Calculated properties

HSE run on InAlN2 (Pna2_1) finished: calculated E_g^dir = 2.78 eV; vs measured: Al0.5In0.5N (alloy, wurtzite, P63mc): optical gap 2.56 eV (film, sputtered on sapphire, degenerate n-type 10^20-10^21 cm-3, Burstein-Moss shifted)
r2SCAN+rVV10 run on Sc3TiO6 (R-3) (remark: the magnetic order is undecided) finished: magnetic moment = 0.10 μB/atom
r²SCAN run on (20-1)-oriented Rh7Pt5 surface (C2/m) finished: surface energy σ = 2.03 J m-2
HSE run on SnB4O7 (tin tetraborate) (Pmn2_1) finished: minimum vertical separation between the two lowest conduction bands near the CBM (HSE06, up to 5 eV) = 0.89 eV
r²SCAN run on YZr15Si16 (Cm) finished: B_0 = 144 GPa
r²SCAN run on MnFe4Al3 (P4/mmm) finished: formation energy per atom = -0.17 eV per atom
the study of adsorption in BEEF-vdW (on RPBE's structures) run on (001)-oriented Zr6C3O2 surface (C2/m) finished: BEEF-vdW ensemble uncertainty in the H adsorption energy = 0.10 eV
HSE run on Ag2BeSnS4 (I-4) finished: calculated E_g^dir = 2.08 eV, calculated fundamental gap including spin–orbit effects = 2.07 eV
r²SCAN run on (110)-oriented Mn5Al8 surface (I-43m) finished: surface energy σ = 1.49 J m-2
r2SCAN+rVV10 run on (100)-oriented Au3F8 surface (P2_1/c) finished: surface energy σ = 0.24 J m-2
r²SCAN run on ScTi4N5 (C2/m), (31-2) surface finished: work function = 2.57 eV
r2SCAN+rVV10 run on (11-22)-oriented ThAu2 surface (P6/mmm) finished: work function = 3.54 eV
r²SCAN run on HfZr2Mn8Al (P3m1) finished: magnetic moment = 0.00 μB/atom
r2SCAN+rVV10 run on BiScS3 (R3c) (remark: with spin-orbit coupling) finished: energy above the convex hull of competing phases = 48 meV per atom
r²SCAN run on Nb36ZnGa17C18 (P-6m2) finished: magnetic moment = 0.00 μB/atom
r2SCANh run on Sr15MgGe16O48 (Cm) finished: formation energy per atom = -2.42 eV per atom
HSE06, as a correction to r2SCAN+U+rVV10 run on Ruddlesden-Popper Sr2TiO4 (I4/mmm), (001) surface finished: ionization energy I from DFT-HSE06 = 4.75 eV, HSE06 electron affinity of the most stable surface = 1.22 eV
r²SCAN run on (211)-oriented Al12Si surface (Im-3) finished: surface energy σ = 0.91 J m-2
HSE run on PbTb2Te4 (P2/m) (remark: 4f levels left out) finished: calculated band gap = 1.64 eV; vs measured: PbTb2Te4 (phase not stated): band gap 0.49 eV
r2SCAN+rVV10 run on alpha-sodium hydroxide finished: atomic volume = 10.2 Å³ per atom; vs measured: NaOH (P21/m): volume 10.98 Å³/atom (diffraction)
G0W0 from r2SCAN run on KLiBi2S4 (Cmcm) finished: calculated G0W0 band gap = 1.66 eV
G0W0 from r2SCAN (with r2SCAN's spin-orbit coupling added) run on spinel cadmium indium sulfide finished: calculated minimum direct band gap (G0W0+SOC) = 2.56 eV, lowest direct bandgap relative to the fundamental bandgap (one-shot GW with spin-orbit interaction) = 0.14 eV
HSE run on CuMg2AlSe4 (I-42m) finished: calculated E_g^dir = 2.71 eV, calculated fundamental gap including spin–orbit effects = 2.67 eV, mass per unit volume = 3.91 g cm⁻³, energy above the convex hull of competing phases = 14 meV per atom
DD-RSH-CAM with spin-orbit coupling run on CaBiO3 (R3) finished: calculated DD-RSH-CAM direct–fundamental gap difference E_g,dir − E_g = 0.19 eV
r2SCAN+DMFT at 600 K with U = 7.8 eV and no U on the anions, paramagnetic run on AgTa2F12 (P-1), u: 7.8, double counting: following, kelvin: 600 finished: DMFT-calculated electronic gap of the paramagnet = 2.3 eV, largest long-lived local moment along one axis in paramagnetic DMFT = 0.76 Bohr magnetons, largest instantaneous local magnetic moment along one axis from DMFT = 0.87 Bohr magnetons
r²SCAN run on Ta4WGeB2 (I4/mcm) finished: magnetic moment = 0.00 μB/atom
HSEsol run on AuZn15Sn16Sb32 (P-4), spin-paired calculation finished: formation energy per atom = -0.09 eV per atom
r²SCAN run on BaBi2O6 (P-31m) finished: electronic dielectric permittivity ε_el (r2SCAN meta-GGA) = 3.97
RPBE run on (110)-oriented Pb3SnTe4 surface (P4/mmm) finished: oxygen adsorption energy calculated with the RPBE functional = 1.73 eV
r²SCAN run on (001)-oriented TiGeSb surface (P4/nmm) finished: molecular H2O adsorption energy (DFT, r2SCAN) = -0.14 eV
r²SCAN run on MgHg2Cd2Te5 (C2) finished: magnetic moment = 0.00 μB/atom
r2SCAN+rVV10 run on InSbTe3 (Pnma) finished: calculated band gap = 0.58 eV